With PET-MAD, on structures that it relaxed and DFT didn't, we obtain for the (101) facet of anatase-type ZrO2 (space group I41/amd, no. 141) (remark: on (101), with the saddle 0.49 eV below the gas) a dissociative adsorption barrier of gas-phase H2O (MLIP, on MLIP-relaxed structures) of 0.00 eV.
With r2SCAN+rVV10, we obtain for Ca2P2O7 (space group C2/c, no. 15) a cell volume per atom of 13 Å3/atom. Experiment gives Ca2P2O7 (P41) a volume of 12.27 Å³/atom (diffraction).
With HSE, we obtain for SrCaNF (space group Pmmn, no. 59) a magnetization M of 0.0 Bohr magnetons per atom.
With GGA-PBEsol, we obtain for Li7Ho2Ir4B6 (space group P4/mbm, no. 127) an E_f of -0.3 eV per atom.
Calculations on Hf8Ge15RuO48 (space group P1, no. 1) with HSE yield a computed energy gap including spin-orbit interaction of 3.04 eV.
Calculations on NaVO3 (space group Pbcn, no. 60) with r²SCAN yield a volumetric mass density of 2.90 g/cm³, an energy relative to competing phases of -45 meV per atom and a cohesive energy per atom of 5.36 eV per atom. Experimentally, NaVO3 (β, metamunirite, Pnma) has a density of 2.877 g/cm³ (synthetic, specific gravity).
Calculations on RaIrAl4 (space group Pmma, no. 51) with r²SCAN yield an E_f of -0.5 eV per atom.
With r2SCAN+rVV10, we obtain for CsInSe2 (space group C2/c, no. 15) an E_f of -1.1 eV per atom.